Relaxed structures from a DFT study of Ce on Ba's site in BaTiO3 (P4mm)

They can include metastable forms and reference structures, such as a clean host or a free molecule. Learned potentials proposed many of the starting structures, and made any amorphous part.

A periodic cell (Ba11CeO36Ti12, charge +1, net moment 1 μB), relaxed in DD-RSH-CAM with forces of up to 0.18 eV/Å left:
60
Lattice="-3.972 -7.944 -4.1134 3.972 -7.944 4.1134 -7.944 3.972 4.1134" pbc="T T T"
Ti -5.925 -5.998 -2.191
O -1.97 -11.914 -2.009
O -3.951 -9.9 -2.013
O -5.93 -7.93 -2.011
O -1.998 -7.941 -2.011
O -7.943 -5.958 -2.019
O -3.962 -5.98 -2.018
O -1.973 -3.963 -2.014
Ba -7.94 -3.981 -0.061
Ba -3.975 -3.975 -0.06
Ba -3.987 -7.949 -0.043
O -1.916 -13.97 0.134
O -1.988 -9.922 0.148
O -5.95 -5.961 0.145
O -1.985 -5.966 0.142
O -10.001 -5.886 0.135
O -5.959 -1.985 0.142
O -1.902 -1.907 0.128
O -5.973 -9.94 0.169
Ti -2.001 -9.95 1.93
Ti -2.037 -5.982 1.925
Ti -9.99 -5.931 1.923
Ti -6.004 -5.946 1.925
Ti -9.958 -2.025 1.922
Ti -5.985 -2 1.919
Ti -1.999 -1.989 1.916
Ti -5.957 -9.91 1.952
O -1.97 -11.912 2.088
O -3.972 -9.942 2.117
O 0.023 -9.913 2.11
O -5.965 -7.956 2.124
O -1.989 -7.934 2.113
O -3.949 -5.955 2.099
O 0.036 -5.968 2.116
O -7.927 -5.945 2.088
O -5.943 -3.965 2.096
O -1.964 -3.945 2.079
O -7.938 -1.996 2.089
O -3.942 -1.97 2.071
O -5.97 0.014 2.117
O -6.029 -11.916 2.203
O -7.927 -10.019 2.22
O 2.076 -7.938 2.201
Ba -3.973 -3.967 4.037
Ba -7.953 -7.934 4.062
Ba -3.983 -7.941 4.07
Ba -0.017 -7.946 4.057
Ba -7.949 -3.972 4.068
Ba -0.011 -3.977 4.063
Ba -7.954 -0.016 4.061
Ba -3.983 0 4.061
O -6.017 -9.996 4.252
O -5.942 -5.937 4.27
O -2.005 -5.938 4.275
O -5.933 -2.001 4.273
Ti -5.983 -5.986 6.053
Ti -1.969 -5.982 6.056
Ti -6.005 -1.964 6.057
O -3.966 -5.885 6.31
Ce -3.99 -3.982 7.902

A periodic cell (Ba11CeO36Ti12, net moment 2 μB), relaxed in DD-RSH-CAM with forces of up to 0.13 eV/Å left:
60
Lattice="-3.972 -7.944 -4.1134 3.972 -7.944 4.1134 -7.944 3.972 4.1134" pbc="T T T"
Ti -5.93 -5.977 -2.143
O -1.965 -11.919 -1.998
O -3.944 -9.947 -1.997
O -1.975 -7.961 -2.012
O -3.859 -5.979 -2.006
Ba -7.954 -3.965 -0.054
Ba -3.956 -3.961 -0.053
Ba -3.971 -7.951 -0.044
O -1.869 -14.009 0.085
O -1.983 -9.903 0.136
O -5.957 -5.961 0.099
O -1.97 -5.967 0.143
O -10.001 -5.905 0.138
O -5.961 -1.974 0.135
O -1.925 -1.939 0.12
O -5.968 -9.958 0.163
Ti -1.982 -9.951 1.936
Ti -5.991 -5.952 1.907
Ti -2.023 -5.966 1.936
Ti -9.979 -5.929 1.928
Ti -9.968 -2.026 1.921
Ti -5.976 -1.998 1.919
Ti -1.979 -1.953 1.924
Ti -5.948 -9.918 1.95
O -1.972 -11.811 2.096
O -3.996 -9.921 2.11
O 0.031 -9.891 2.107
O -5.977 -7.944 2.104
O -1.991 -7.911 2.128
O -7.923 -5.955 2.073
O -3.978 -5.961 2.079
O 0.033 -5.966 2.132
O -5.955 -3.982 2.079
O -1.977 -3.99 2.096
O -7.924 -2.008 2.09
O -3.982 -1.996 2.078
O -1.96 -0.109 2.118
O -9.897 0.025 2.087
O -5.996 0.007 2.118
O -4.074 1.996 2.107
O -6.053 -11.901 2.209
O -7.928 -9.99 2.184
O 2.067 -7.94 2.185
Ba -3.977 -3.963 4.034
Ba -7.951 -7.935 4.063
Ba -3.979 -7.944 4.063
Ba -0.008 -7.938 4.068
Ba -7.942 -3.966 4.069
Ba -0.002 -3.984 4.069
Ba -7.958 -0.022 4.065
Ba -3.996 -0.02 4.064
O -6.006 -9.988 4.229
O -5.936 -5.936 4.26
O -2.032 -5.937 4.27
O -5.94 -2.002 4.287
Ti -5.97 -5.983 6.056
Ti -1.962 -5.978 6.065
Ti -5.99 -1.966 6.093
O -3.994 -5.856 6.336
Ce -4.011 -3.946 7.903

A periodic cell (Ba11CeO36Ti12), relaxed in DD-RSH-CAM with forces of up to 0.10 eV/Å left:
60
Lattice="-3.972 -7.944 -4.1134 3.972 -7.944 4.1134 -7.944 3.972 4.1134" pbc="T T T"
Ti -5.897 -5.99 -2.182
O -1.966 -11.942 -2.016
O -3.952 -9.935 -1.987
O -5.925 -7.942 -1.995
O -1.988 -7.948 -2.018
O -7.962 -5.956 -2.023
O -3.943 -5.959 -1.989
O -1.957 -3.936 -2.028
Ba -7.934 -3.983 -0.057
Ba -3.966 -7.948 -0.048
Ba -3.963 -3.972 -0.048
O -1.893 -14 0.115
O -1.991 -9.924 0.141
O -5.952 -5.966 0.122
O -1.982 -5.973 0.125
O -10 -5.906 0.117
O -5.96 -1.984 0.115
O -1.884 -1.877 0.103
O -5.975 -9.949 0.168
Ti -1.993 -9.938 1.939
Ti -5.981 -5.95 1.918
Ti -2.015 -5.968 1.92
Ti -9.977 -5.913 1.921
Ti -9.966 -2.048 1.918
Ti -5.968 -2.003 1.912
Ti -1.951 -1.95 1.914
Ti -5.926 -9.899 1.966
O -1.963 -11.924 2.07
O -3.993 -9.953 2.122
O 0.027 -9.914 2.109
O -5.974 -7.96 2.113
O -1.988 -7.943 2.106
O -7.932 -5.953 2.089
O -3.974 -5.963 2.093
O 0.022 -5.968 2.117
O -5.947 -3.968 2.074
O -1.971 -3.96 2.058
O -7.936 -1.996 2.085
O -3.97 -1.964 2.063
O -5.986 0.021 2.105
O -6.049 -11.917 2.227
O -7.94 -10.058 2.219
O 2.079 -7.938 2.208
Ba -3.962 -3.961 3.986
Ba -7.961 -7.937 4.055
Ba -3.971 -7.94 4.068
Ba -0.01 -7.942 4.074
Ba -7.945 -3.972 4.051
Ba -0.003 -3.972 4.065
Ba -7.961 -0.008 4.056
Ba -3.973 -0.005 4.052
O -6.038 -9.988 4.227
O -5.945 -5.93 4.255
O -2.014 -5.93 4.271
O -5.942 -2.009 4.26
Ti -6.01 -6.01 6.048
Ti -1.94 -5.987 6.071
Ti -6.018 -1.939 6.056
O -3.976 -5.821 6.336
Ce -4.039 -3.972 7.713

A periodic cell (Ba11CeO36Ti12), relaxed in DD-RSH-CAM with forces of up to 0.22 eV/Å left:
60
Lattice="-3.972 -7.944 -4.1134 3.972 -7.944 4.1134 -7.944 3.972 4.1134" pbc="T T T"
Ti -5.935 -5.975 -2.148
O -1.962 -11.921 -2.003
O -3.94 -9.942 -2.007
O -1.971 -7.961 -2.024
O -3.856 -5.979 -2.014
Ba -3.968 -7.948 -0.053
Ba -7.962 -3.966 -0.063
Ba -3.96 -3.959 -0.056
O -1.862 -14.013 0.08
O -1.98 -9.902 0.125
O -5.957 -5.959 0.088
O -1.964 -5.964 0.13
O -10.002 -5.906 0.133
O -5.958 -1.974 0.128
O -1.921 -1.936 0.114
O -5.963 -9.959 0.156
Ti -5.95 -9.916 1.942
Ti -1.987 -9.949 1.923
Ti -2.027 -5.96 1.923
Ti -9.987 -5.928 1.92
Ti -5.996 -5.949 1.897
Ti -9.972 -2.03 1.915
Ti -5.978 -1.996 1.912
Ti -1.986 -1.947 1.915
O -1.97 -11.808 2.091
O -3.992 -9.921 2.099
O 0.033 -9.894 2.099
O -5.971 -7.946 2.092
O -1.983 -7.912 2.119
O -7.915 -5.96 2.071
O -3.97 -5.96 2.07
O 0.039 -5.967 2.125
O -5.956 -3.985 2.075
O -1.973 -3.994 2.092
O -7.915 -2.002 2.088
O -3.972 -2.002 2.075
O -1.956 -0.112 2.112
O -9.894 0.028 2.082
O -5.996 0.006 2.107
O -4.075 1.997 2.098
O -6.057 -11.904 2.206
O -7.922 -9.991 2.18
O 2.075 -7.94 2.179
Ba -3.982 -7.946 4.047
Ba -3.98 -3.963 4.03
Ba -7.955 -7.942 4.054
Ba 0 -7.938 4.06
Ba -7.937 -3.967 4.068
Ba -0.001 -3.986 4.063
Ba -7.954 -0.012 4.065
Ba -3.996 -0.016 4.052
O -6.008 -9.987 4.226
O -5.935 -5.944 4.248
O -2.03 -5.942 4.265
O -5.94 -1.997 4.28
Ti -5.974 -5.987 6.044
Ti -1.959 -5.979 6.058
Ti -5.995 -1.963 6.088
O -3.993 -5.859 6.331
Ce -4.013 -3.948 7.89

A periodic cell (Ba11CeO36Ti12), relaxed in HSE06 with forces of up to 0.14 eV/Å left:
60
Lattice="-3.972 -7.944 -4.1134 3.972 -7.944 4.1134 -7.944 3.972 4.1134" pbc="T T T"
Ti -5.936 -5.973 -2.15
O -1.959 -11.921 -2.008
O -3.938 -9.939 -2.009
O -1.974 -7.961 -2.022
O -3.875 -5.978 -2.012
O -1.954 -3.949 -2.024
Ba -7.956 -3.965 -0.055
Ba -3.966 -3.958 -0.052
Ba -3.973 -7.951 -0.045
O -1.881 -13.995 0.083
O -5.964 -9.958 0.143
O -1.979 -9.908 0.116
O -5.954 -5.96 0.079
O -1.968 -5.966 0.115
O -9.996 -5.908 0.12
O -5.956 -1.976 0.117
O -1.917 -1.929 0.106
Ti -1.985 -9.955 1.927
Ti -5.95 -9.92 1.943
Ti -2.03 -5.96 1.923
Ti -9.993 -5.928 1.922
Ti -6.001 -5.949 1.902
Ti -9.981 -2.027 1.92
Ti -5.984 -1.991 1.914
Ti -1.993 -1.941 1.919
O -1.972 -11.826 2.09
O -3.993 -9.923 2.104
O 0.031 -9.894 2.103
O -5.969 -7.948 2.097
O -1.986 -7.912 2.118
O -7.911 -5.959 2.073
O -3.967 -5.962 2.072
O 0.043 -5.97 2.116
O -5.947 -3.988 2.078
O -1.971 -3.998 2.087
O -7.908 -2.003 2.092
O -3.965 -2.001 2.076
O -1.955 -0.091 2.11
O -5.99 0.003 2.111
O -4.062 1.997 2.099
O -6.055 -11.905 2.212
O -7.923 -9.993 2.186
O 2.078 -7.937 2.189
Ba -3.976 -3.967 4.037
Ba -7.955 -7.942 4.059
Ba -3.98 -7.944 4.06
Ba -0.005 -7.933 4.065
Ba -7.939 -3.972 4.068
Ba 0 -3.989 4.066
Ba -7.956 -0.012 4.065
Ba -3.991 -0.011 4.057
O -6.009 -9.984 4.221
O -5.936 -5.94 4.24
O -2.025 -5.94 4.255
O -5.936 -2.001 4.261
Ti -5.97 -5.99 6.046
Ti -1.959 -5.979 6.058
Ti -5.996 -1.964 6.077
O -3.995 -5.868 6.327
Ce -4.012 -3.949 7.899
